Compound  Space group  Case  Theory  Remark  Result  measured
Co1 In3 Mg1  Pm-3m  -  AM05  -  electronic DOS in a window of about ±0.2 eV centered on the Fermi energy 0.546 states/eV per atom  -
La2 Ni1 Sb1  Pnma  uniaxially strained by -2% along [001]  PBEsol+DMFT  -  theoretical energy band gap 0.00 eV  -
Co2 Fe1 Ga2 Ir2 Zn1  Fmm2  -  HSE06 hybrid DFT  -  electronic DOS in a window of about ±0.4 eV centered on the Fermi energy 0.282 states/eV per atom; spin polarisation near the Fermi level -13.52 %; largest local spin magnetic moment μ_spin 3.391 Bohr magnetons  -
Ag2 Ga1 Pd4 Zn1  P4/mmm  using the Pd4Ag2ZnHg cell parameters  optB86b-vdW  -  electronic DOS in a window of about ±0.2 eV centered on the Fermi energy 0.297 states/eV per atom  -
C14H24N2NiO15P4  C2/c  -  HSE06 hybrid DFT  -  largest local spin magnetic moment μ_spin 1.721 Bohr magnetons  -
Bi2Te3 (bismuth telluride)  P-3m1  +2% biaxial strain in (0001), no Poisson relaxation  HSE06+D3  -  theoretical energy band gap 1.04 eV  unstrained Bi2Te3 (phase not stated): band gap 0.13 eV (single crystal, 298 K, indirect, from absorption edge shape, optical transmission)
Ba1 K1 P1  F-43m  -2.4% equibiaxial strain in (110)  DFT-LDA  -  elastic strain energy 5.973 meV/atom; ⟨σ∥⟩ (tension positive) -1.186 GPa  -
Cu7Cd  Fm-3m  -0.75% uniaxial strain along [001]  GFN1-xTB (tight binding)  -  elastic strain energy -0.080 meV/atom; applied uniaxial stress (σ > 0 for tension) 0.114 GPa  -
Al1 Nb1 Ru2  P4/mmm  -  r2SCAN meta-GGA  -  heat of formation -0.67 eV atom⁻¹  -
Na2ZrF6 (sodium hexafluorozirconate)  P-31m  -  HSE06 hybrid DFT  -  theoretical energy band gap 9.37 eV  -
Al2 Ga2 N3 P1  R3m  -0.5% equibiaxial strain in (0001)  r2SCAN meta-GGA  -  strain perpendicular to the (0001) plane 0.205 %  -
CaC2  I4/mmm  -3.6% biaxial strain in the (110) plane, other dimensions held  GLLB-SC  doubtful  effective mass of electrons 0.43 m0  -
C3 Nb1 Ta1 V2  R3m  -  r²SCAN+SOC  -  electronic DOS in a window of about ±0.2 eV centered on the Fermi energy 0.513 states/eV per atom  -
Li2 S6 Si1 Y2  Cc  -  DFT (PBEsol)  -  effective mass of electrons 1.24 m0  -
Co3 Ge3 Pd2  P3m1  -  r2SCAN meta-GGA  -  magnetic moment 0.54 Bohr magnetons per atom  -
α-ThSi2-type lanthanum disilicide  -  -  r²SCAN-L  doubtful: it includes the strain energy of another functional's geometry  heat of formation -0.66 eV atom⁻¹  formation enthalpy -183 kJ/mol (298 K)
Cl1 K2 N2  C2/m  uniaxially strained by +2.25% along [100]  PET-OMAD-S (machine-learned potential)  -  volume 23.5 A^3/atom  -
ordered Ge0.5Si0.5O2  Fdd2  uniaxially strained by +3% along [001]  vdW-DF-cx  -  directional harmonic mean hole mass ⟨1/mh*⟩⁻¹ 2.181 m0; elastic strain energy 2.269 meV/atom; applied uniaxial stress (σ > 0 for tension) 1.718 GPa  -
Co3 Zn4  R-3m  using the Ir3Zn4 cell parameters  HISS  doubtful: a control may not isolate what it is meant to, or may not be quite as described  magnetic moment 0.82 Bohr magnetons per atom  -
Co1 Fe5 Pt4  P4/mmm  -  DFT-LDA  doubtful: it includes the strain energy of another functional's geometry  heat of formation -0.05 eV atom⁻¹  -
GdVO4  I41/amd  -1.5% biaxial strain in the (100) plane  DFT (PBEsol)  -  unit cell dimension c 6.205 Å; density ρ 5.675 g/cm³; nearest-neighbor distance averaged over all atoms 1.801 Å; minimum first-shell coordination distance d_min of Gd 2.285 Å; longest Gd bond length in the first coordination shell 2.429 Å; strain perpendicular to the (100) plane 0.848 %  unstrained GdVO4 (I41/amd): a = 7.18, c = 6.33 Å (powder XRD), density 5.47 g/cm³ (single crystal)
ordered Ge1.25Si1.75C  Pm  -  PBEsol+D3(BJ)  doubtful: it includes the strain energy of another functional's geometry  heat of formation 0.32 eV atom⁻¹  -
TiCr2AlC2 (chromium titanium aluminum carbide)  P6_3/mmc  uniaxially strained by +1% along [0001]  HSE06 hybrid DFT  -  electronic DOS in a window of about ±0.4 eV centered on the Fermi energy 0.260 states/eV per atom; spin polarisation near the Fermi level 16.36 %; largest local spin magnetic moment μ_spin 2.157 Bohr magnetons  -
Sr4MgZn3Ge4  C2/c  -  DFT (PBEsol)  -  electronic DOS in a window of about ±0.4 eV centered on the Fermi energy 0.241 states/eV per atom; shear modulus (VRH average) 35.66 GPa; VRH-averaged elastic modulus E 85.24 GPa; highest Γ-point phonon frequency of the simulation cell 311.4 cm^-1; energy relative to the Imm2 ordering -1.722 meV/atom; Poisson's ratio (Voigt–Reuss–Hill average) 0.195  -
C6H22Br4N2Sn  P-1  pressure: 1 GPa  HSE06+D3(BJ)  -  effective mass of electrons 0.92 m0  -
Co1 Hf6 S2  P-62m  -  r2SCAN meta-GGA  -  electronic DOS in a window of about ±0.2 eV centered on the Fermi energy 0.485 states/eV per atom  -
Co1 Fe1 Pt2  Imm2  -  DFT (PBEsol)  -  density ρ 15.83 g/cm³; nearest-neighbor distance averaged over all atoms 2.457 Å; unit cell dimension a 2.763 Å; cell parameter along the b axis 4.358 Å; unit cell dimension c 8.800 Å; mean distance between the platinum site and the 8 closest atoms 2.644 Å  -
Al1 Bi1 Cd2 O6  R3  -  HSE06 hybrid DFT  -  volume 11.7 A^3/atom  -
Cu1 In4 O7  C2/m  -  r2SCAN meta-GGA  -  heat of formation -1.47 eV atom⁻¹  -
Ti6Si2BC  C2/m  +2% biaxial strain in the (001) plane  r2SCAN meta-GGA  -  volume 14.3 A^3/atom  -
Ge1 S1 Se1  I2_12_12_1  -  PET-OMAD-S (machine-learned potential)  -  lowest optical phonon frequency at Γ (imaginary shown as negative) 47.16 cm^-1  -
Li1 Ni3  Pmm2  -  DFT (PBEsol)  -  magnetocrystalline anisotropy energy (positive for an easy axis) -0.002 meV/atom; magnetocrystalline anisotropy energy per unit volume (positive values favor an easy axis) -0.032 MJ/m³; orbital moment m_orb of the most strongly magnetic element 0.035 Bohr magnetons; Poisson's ratio (Voigt–Reuss–Hill average) 0.313; polycrystalline longitudinal sound velocity 5.685 km s⁻¹; isotropic aggregate VS 2.964 km s⁻¹  -